DFT results

| crystal | space group | theory | remark | result | experimental value |
|---|---|---|---|---|---|
| Ag2VI3O11 | Pbca | RPBE | it relaxed far from the starting structure | E_form -0.54 eV/atom | - |
| SrCd2Sb2 | #164 | HSE06 | - | a 4.753 Å; cell parameter along the c axis 7.871 Å | a = 4.709, c = 7.822 Å (diffraction) |
| orpiment (arsenic(III) sulfide) | #14 | r²SCANh | - | calculated Eg 2.97 eV | band gap 2.5 eV (monoclinic) |
| tetragonal TlSe | I4/mcm | rVV10 | - | E_form -0.25 eV/atom | formation enthalpy -61.3 kJ/mol (298 K) |